Calculated properties

[MACE-MPA-0+D3(BJ) (machine-learned potential)] AlPTeSe₃ (P1): V/N = 27.3 A^3/atom
[PET-OMAD-S (machine-learned potential)] Ti₄AgAl₃ intermetallic (Pmmm): V/N = 15.9 A^3/atom
[r2SCAN meta-GGA] Ga2Y2BN5 (Imm2): V/N = 12.5 A^3/atom
[r2SCAN meta-GGA] MnCo₇ intermetallic (Fm-3m): V/N = 11.2 A^3/atom
[DFT (PBEsol)] Mg₂Mn₂S₃Te (Pm): V/N = 20.0 A^3/atom
[BEEF-vdW] Ta₅Pt₃ intermetallic (Cmmm): V/N = 17.1 A^3/atom
[r2SCAN meta-GGA] zinc titanium oxide Zn₆TiO₈ (Fm-3m): V/N = 10.3 A^3/atom
[r2SCAN+D3(BJ)] trigonal Se (P3₁21), +1.5% biaxial strain in the (0001) plane: V/N = 27.6 A^3/atom [expt.: unstrained Se (P3221): volume = 27.10 Å³/atom (diffraction)]
[vdW-DF3-opt2] BaSr2ZnSi2O8 (P-3m1): V/N = 13.2 A^3/atom
[r2SCAN meta-GGA] scandium gallium nitride Sc₇GaN₈ (P4/mmm): V/N = 11.2 A^3/atom
[GFN1-xTB (tight binding)] InAl2P3 (I-4m2), +3% uniaxial strain along [001]: V/N = 23.3 A^3/atom
[HSE06 hybrid DFT] hafnium zinc silicide HfZn₂Si (P4/mmm): V/N = 15.7 A^3/atom
[MACE-MPA-0 (machine-learned potential)] AgLaCuGa₂ intermetallic (I-4m2): V/N = 20.3 A^3/atom
[vdW-DF-cx] nickel oxide NiO₂ (P6₃mc) (remark: doubtful: it relaxed to a cell whose proportions differ from the given one's by over 8%): V/N = 9.6 A^3/atom
[OFR2] TiRu₃RhAl₃ intermetallic (Amm2): V/N = 13.4 A^3/atom
[PET-OMat-S+D3(BJ) (machine-learned potential)] KInTe2 (I-4m2): V/N = 35.7 A^3/atom [expt.: KInTe2 (I4/mcm): volume = 33.78 Å³/atom (296 K, diffraction)]
[DFT-LDA] BaAg₂Al₃ intermetallic (P6/mmm): V/N = 20.4 A^3/atom
[SevenNet-l3i5 (machine-learned potential)] NbVMo intermetallic (P3m1): V/N = 15.7 A^3/atom
[PET-OMAD-S (machine-learned potential)] lithium oxide LiO (P-62m): V/N = 8.1 A^3/atom [expt.: LiO (P63/mmc): volume = 8.47 Å³/atom (diffraction)]
[DFT (PBEsol)] TiHfCr4 (F-43m): V/N = 13.7 A^3/atom
[r2SCAN meta-GGA] MgCu₂GeSe₄ (I-42m), +3% uniaxial strain along [001]: V/N = 22.8 A^3/atom
[r2SCAN meta-GGA] cesium copper telluride CsCuTe (P-6m2): V/N = 33.7 A^3/atom
[r2SCAN meta-GGA] SiSe₂O₆ (P2₁/c): V/N = 13.1 A^3/atom
[r2SCAN meta-GGA] InAg6Al (P-6m2): V/N = 17.5 A^3/atom
[r2SCAN meta-GGA] magnesium zirconium titanium oxide Mg₂ZrTiO₆ (C2/m): V/N = 11.0 A^3/atom
[r2SCAN meta-GGA] VB3 (R-3m): V/N = 8.4 A^3/atom
[PET-OMAD-S (machine-learned potential)] calcium rhodium arsenide Ca₂Rh₃As (R-3m), +0.5% biaxial strain in the (0001) plane: V/N = 17.2 A^3/atom
[DFT (PBEsol)] K₄Au₄SeS₃ (Pm): V/N = 31.2 A^3/atom
[vdW-DF2] CaB₂GeO₆ (R-3): V/N = 10.8 A^3/atom
[r2SCAN meta-GGA] CdMgSSe (Pmn2₁): V/N = 25.8 A^3/atom
[r2SCAN meta-GGA] magnesium cadmium sulfide Mg₄CdS₅ (R3m): V/N = 23.2 A^3/atom
[PET-OMat-S (machine-learned potential)] rhombohedral BiFeO₃ (R3c), -1% biaxial strain in the (10-10) plane: V/N = 12.8 A^3/atom [expt.: unstrained BiFeO3 (R3c): volume = 12.40 Å³/atom (10 K, diffraction)]